DFT results

| Compound | Symmetry | System | Theory | Calculated Eg^dir [eV] | lab value |
|---|---|---|---|---|---|
| ordered Cd0.5Zn0.5S | P3m1 | ε_biax = -1% in the (0001) plane | HSE06@PBE | 2.411 | - |
| LiAsO2 | R-3m | in the unit cell of LiSbO2 | GW (G0W0 from PBE) | 2.069 | - |
| ordered Ga0.75Al0.25As | P3m1 | [0001] axis strained by +3.6%, remaining dimensions unchanged | PBE0 | 1.689 | Ga0.75Al0.25As (alloy, F-43m): band gap = 1.81 eV (film, 300 K, direct, reflectivity) |
| ordered GeS0.5Se0.5 | Pmn21 | P = 4.5 GPa | rVV10 | 0.952 | GeS0.5Se0.5 (alloy, Pnma) at ambient pressure: smallest direct gap = 1.38 eV (polarised absorption and photoreflectance) |
| PbBr2 | - | sheet | r²SCAN+rVV10 | 3.596 | - |
| ordered Ge0.5Sn0.5O2 | P21 | - | DFT-PBE | 2.497 | - |
| Ga2InHf2N5 | R-3m | in the unit cell of Sc2InHf2N5 | DFT-r2SCAN | 1.090 | - |
| B5N2P3 | Imm2 | - | DFT-PBE | 0.740 | - |